## fcc tungsten
DFT (LDA) results
density of states at the Fermi energy: 1.299 states/eV per atom

## tetragonal tin(IV) fluoride [I4/mmm, No. 139], (001) biaxial strain, ε = +1.6%
r2SCAN+D3(BJ) results
unit-cell parameter a: 4.137 Å
calculated density: 4.912 g/cc
mean distance to the closest neighbouring atom: 1.965 Å
longest F–neighbour distance in the first coordination sphere: 2.069 Å
observed: unstrained SnF4 (SnF4 type, I4/mmm): a = 4.048, c = 7.93 Å; unstrained SnF4 (tetragonal, I4/mmm): density = 4.78 g/cm³ (298 K)

## trigonal WMoS3Se [P3m1, No. 156], (0001) biaxial strain, ε = -0.8%
DFT (LDA) results
elastic strain energy: 2.317 meV per atom
mean in-plane normal stress in the tension-positive convention: -2.405 GPa

## cubic zirconia [Fm-3m, No. 225]
DFT-PBEsol results
mean atomic volume: 10.8 Å^3/atom
observed: volume = 10.99 Å³/atom (diffraction)

## trigonal WTiS2Se2 [P3m1, No. 156]
r2SCAN+rVV10 results
near-Fermi-level density of states (DOS, window half-width ≈ 0.2 eV): 0.297 states/eV per atom

## tetragonal SnCSi14 [P-42m, No. 111]
PET-OMat-S (machine-learned potential) results
softest optical mode frequency at q = 0 (negative if unstable): 84.75 cm⁻¹

## orthorhombic CdZn5O6 [Amm2, No. 38]
PBE+D3(BJ) results
mean atomic volume: 14.4 Å^3/atom

## tetragonal Cd2SeS [P-4m2, No. 115], [100] axis strained uniaxially by -1%
Stillinger-Weber (force field) results
remark: without LO-TO splitting
top zone-centre optical mode: 369 cm⁻¹

## tetragonal BiCuSeO [P4/nmm, No. 129], [100] axis strained uniaxially by +0.8%
PET-MAD-S 1.6 (machine-learned potential) results
mean atomic volume: 17.4 Å^3/atom

## YAlN2 [P3m1]
PET-OMAD-S (machine-learned potential) results
elastic stiffness constant C44: 14.70 GPa
Poisson's ratio (Voigt–Reuss–Hill average): 0.401
longitudinal sound velocity vl (polycrystalline): 6.344 km s⁻¹
transverse sound velocity vt of the polycrystalline aggregate: 2.579 km s⁻¹
Debye temperature from elastic wave velocities: 360.3 K

## rhombohedral lanthanum aluminate
CHGNet 0.3.0+D3(BJ) (machine-learned potential) results
mean atomic volume: 10.9 Å^3/atom
observed: volume = 10.85 Å³/atom (diffraction)

## Zr3Nb3SnSb [R3]
DFT-PBE results
mean atomic volume: 20.7 Å^3/atom

## cubic ruthenium tetroxide [P-43n, No. 218], at 0.5 GPa
r2SCAN+rVV10 results
mean atomic volume: 13.8 Å^3/atom

## rhombohedral CdPO3 [R3, No. 146], +2.4% uniaxial deformation along [0001], cell otherwise fixed
DFT-PBE results
remark: doubtful
electron band mass: 1.56 m_e

## tetragonal BaSnZr2O6 [I-42m, No. 121]
SCAN results
electron band mass: 0.51 m_e

## tetragonal MgZnO2 [I41/amd, No. 141], [100] axis strained uniaxially by -0.5%
PBEsol+D3 results
mean atomic volume: 9.4 Å^3/atom

## BaZn2P2 [I4/mmm]
DFT (LDA) results
remark: doubtful
near-Fermi-level density of states (DOS, window half-width ≈ 0.2 eV): 0.049 states/eV per atom

## RuIrO4 [Cmmm]
DFT-r2SCAN results
near-Fermi-level density of states (DOS, window half-width ≈ 0.2 eV): 0.432 states/eV per atom

## Ge2SeTe, 2D form, isotropic in-plane strain of +0.5%
HSE06@PBE results
E_vac − E_CBM: 3.39 eV

## orthorhombic Ga2B2N3P [Pmm2, No. 25]
rSCAN results
remark: doubtful: it includes the strain energy of another functional's geometry
heat of formation: 0.03 eV atom⁻¹

## TiHfSi2 [Pmmm]
DFT (LDA) results
calculated density: 7.691 g/cc
mean distance to the closest neighbouring atom: 2.661 Å
unit-cell parameter a: 3.707 Å
b lattice parameter: 3.819 Å
c lattice constant: 4.309 Å
mean bond length between the Hf site and its 12 nearest neighbours: 2.794 Å

## 2H-WSe2 [P63/mmc]
PET-MAD-S 1.6 (machine-learned potential) results
remark: doubtful: it includes the strain energy of another functional's geometry
heat of formation: -0.61 eV atom⁻¹
observed: formation enthalpy = -185.5 kJ/mol, or -0.6409 eV/atom (powder, 298.15 K, fluorine combustion calorimetry)

## Ruddlesden–Popper Sr3V2O7 [I4/mmm]
DFT-PBE results
near-Fermi-level density of states (DOS, window half-width ≈ 0.4 eV): 0.307 states/eV per atom

## monoclinic Ga2Al5As7 [C2, No. 5], C2 ordering, 48% unlike pairs
DFT-PBE results
remark: doubtful: it includes the strain energy of another functional's geometry
heat of formation: -0.46 eV atom⁻¹

## Ge2CO2 [I-4m2]
PBE+D3(BJ) results
total (electronic + ionic) dielectric constant: 9.1

## hexagonal indium antimonide [P63/mmc, No. 194]
DFT-r2SCAN results
heat of formation: -0.02 eV atom⁻¹
observed: InSb (F-43m): formation enthalpy = -30.5 kJ/mol (298.15 K)

## trigonal HgZn3S2Se2 [P3m1, No. 156]
DFT-PBEsol results
mean atomic volume: 22.3 Å^3/atom

## orthorhombic Pt3In3Sn2 [Pmm2, No. 25], (100) biaxial strain, ε = +0.5%
DFT-PBE results
calculated band-gap energy: 0.00 eV

## Cu2ClBr [Amm2]
DFT-PBEsol results
heat of formation: -0.22 eV atom⁻¹

## white tin (tin)
PET-OMAD-S (machine-learned potential) results
mean atomic volume: 26.8 Å^3/atom
observed: volume = 27.06 Å³/atom (298 K, diffraction)

## trigonal Nb4CN3 [P-3m1, No. 164]
PET-OMat-S (machine-learned potential) results
ΔE relative to the P-6m2 configuration: -69.86 meV per atom

## NiCo2SiGe [P-6m2], +3% biaxial strain in the (0001) plane
DFT-PBE results
mean atomic volume: 12.9 Å^3/atom